{"compound": "Sc6RuTe2", "space_group": "P-62m", "system": "-2.25% uniaxial strain along [1-100]", "method": "rSCAN", "remark": "doubtful: the cells may differ in a second way, such as a distortion that only some of them made, so their differences needn't come from the stated change", "average DOS within approximately ±0.2 eV of the Fermi level [states/eV per atom]": 0.882}
{"compound": "YCr2Si2", "space_group": "I4/mmm, no. 139", "method": "SCAN", "net magnetic moment μ [Bohr magnetons per atom]": 0.00}
{"compound": "CsSnI2Br", "space_group": "Pmmm, no. 47", "system": "started as Pmmm", "method": "WC", "theoretical band gap [eV]": 1.49, "experiment": "CsSnI2Br (phase not stated): optical gap 1.37 eV (Tauc plot)"}
{"compound": "TiZr2S5Se", "space_group": "Cm, no. 8", "method": "LDA", "remark": "doubtful: it includes the strain energy of another functional's geometry", "ΔHf [eV atom⁻¹]": -1.62}
{"compound": "HfTiMo2N2", "space_group": "Pm", "system": "+4.5% shear strain between [001] and [010]", "method": "PBEsol", "average DOS within approximately ±0.2 eV of the Fermi level [states/eV per atom]": 0.453, "total energy per atom referenced to zero strain [meV per atom]": 13.11, "stress in shear [GPa]": 7.410}
{"compound": "C23H12F3NO6S4", "space_group": "P-1", "system": "at 2 GPa", "method": "r2SCAN+D3(BJ)", "theoretical Eg (direct) [eV]": 0.939}
{"compound": "C7H4Cl2O", "space_group": "P21, no. 4", "system": "-3% biaxial strain in the (001) plane", "method": "r2SCAN+D4", "remark": "doubtful", "orientationally averaged effective hole mass (harmonic average) [m_0]": 2.574}
{"compound": "NpRu2Si2", "space_group": "I4/mmm, no. 139", "method": "MACE-MPA-0 (machine-learned potential)", "ΔHf [eV atom⁻¹]": -0.60}
{"compound": "Al3B3N4As2", "space_group": "P3m1, no. 156", "method": "LAK", "theoretical band gap [eV]": 0.00}
{"compound": "CsRbLi2Br4", "space_group": "Imm2, no. 44", "system": "+2.4% shear strain between [100] and [010]", "method": "vdW-DF-C09", "theoretical Eg (direct) [eV]": 4.317}
{"compound": "MnCo2Ga3", "space_group": "P4/mmm, no. 123", "system": "on the lattice of MnCo2Al3", "method": "PBEsol", "net magnetic moment μ [Bohr magnetons per atom]": 0.34}
{"compound": "stibnite Sb2S3", "space_group": "Pnma", "system": "-0.75% uniaxial strain along [001]", "method": "r2SCAN+D3(BJ)", "volume [Å^3/atom]": 24.4, "experiment": "unstrained Sb2S3 (Pnma): volume 24.16 Å³/atom (diffraction)"}